Calculated properties

Li2CP2 [I4/mmm] | GGA-PBEsol | volume: 23.5 Å³/atom
ScTaBi [I4/mmm] | optPBE-vdW | volume: 22.6 Å³/atom
TiNi4Au [F-43m], at p = 10 GPa | WC | volume: 11.7 Å³/atom
Na2CO3 [P63/mmc], -1% biaxial strain in the (0001) plane | PET-OMat-S (machine-learned potential) | volume: 12.6 Å³/atom [experimental value: unstrained Na2CO3 (C2/m): volume 11.39 Å³/atom (110 K, diffraction)]